DFT results

Calculations on tetragonal Al₅As₄Sb (I4̄m2) with DD-RSH-CAM yield a calculated band gap of 1.84 eV.

With DFT (r2SCAN), we obtain for wurtzite AlSb (P6₃mc) (-1.5% biaxial strain parallel to (0001)) a lowest optical phonon at the zone centre (negative if imaginary) of 50.55 cm⁻¹, a mean lattice thermal conductivity at 300 K of 48.73 W/(m K), a lattice thermal conductivity across the c axis at 300 K of 48.68 W/(m K), a lattice thermal conductivity along the c axis at 300 K of 48.83 W/(m K) and a mean lattice thermal conductivity at 300 K with a single isotope of each element of 50.31 W/(m K). When unstrained AlSb (F-43m) is measured, the thermal conductivity is 57 W/(m K) (300 K, handbook value), the thermal conductivity is 0.56 W/(cm K) and the thermal conductivity is 0.6 W/(cm K) (298 K, lattice part).